First-principles data

AuAg$_{3}$In$_{8}$ (Pm$\bar{3}$m, No. 221); r²SCAN; calculated electronic band gap: 0.00 eV
ordered YGa$_{0.2}$Al$_{0.8}$(1 1 0) slab (P4/mmm, No. 123), film thickness 10.1 Å; HSE12s; calculated electronic band gap: 0.00 eV
ZnHfN$_{2}$ (R$\bar{3}$m, No. 166); HSE; calculated electronic band gap: 2.25 eV
Sc$_{2}$GeO$_{5}$ (I4$_{1}$/amd, No. 141); r2SCANh; calculated electronic band gap: 4.20 eV
MnAl$_{4}$, slab model of the (110) surface, thickness ≈ 9 Å, indexed as {210} in the underlying cubic cell, In substituted for the outermost Al; GGA-PBEsol; calculated electronic band gap: 0.00 eV
WV$_{2}$IrO$_{8}$(0 1 0) slab (Imm2, No. 44), film thickness 9.9 Å; HISS; calculated electronic band gap: 0.00 eV
Mn4Co3Ni (P4/mmm), (110) surface, 10.0 Å film; HSE; calculated electronic band gap: 0.00 eV
RuGa$_{2}$(0 0 1) slab (Fddd, No. 70), film thickness 8.7 Å; HSE; calculated electronic band gap: 0.00 eV; vs experiment: bulk RuGa2 (Fddd): optical gap = 0.85 eV (298 K)
Au$_{2}$Cu$_{8}$Ge, slab model of the (100) surface, slab thickness of about 13 Å, indexed in the ordered cell, Au atoms nearest the surface replaced with Ag; LDA; calculated electronic band gap: 0.00 eV
Y$_{2}$FeC$_{2}$ (C2/m, No. 12); HSE; calculated electronic band gap: 0.00 eV
D4-ordered silver antimony telluride; HSE; calculated electronic band gap: 0.00 eV; vs experiment: AgSbTe2 (alloy, Fm-3m): optical gap = 0.38 eV (295 K, infrared diffuse reflectance onset)
MoRuAl4 (Cmmm), (100) surface, 4.5 Å film; vdW-DF-C09; calculated electronic band gap: 0.00 eV
Ti$_{2}$ZrRh$_{3}$ (P4/mmm, No. 123); GGA-PBEsol; calculated electronic band gap: 0.00 eV
CaHgO2 (P63/mmc), (11-20) surface, 7.1 Å film; r2SCAN+D3(BJ)-ATM; calculated electronic band gap: 2.67 eV
Ti$_{3}$RuZn$_{2}$, slab model of the (101) surface, ~9 Å slab cut parallel to the {310} planes of the cubic parent structure; HSE12s; calculated electronic band gap: 0.00 eV
Cs$_{2}$PdH$_{2}$ (Pnnm, No. 58); LDA; calculated electronic band gap: 1.76 eV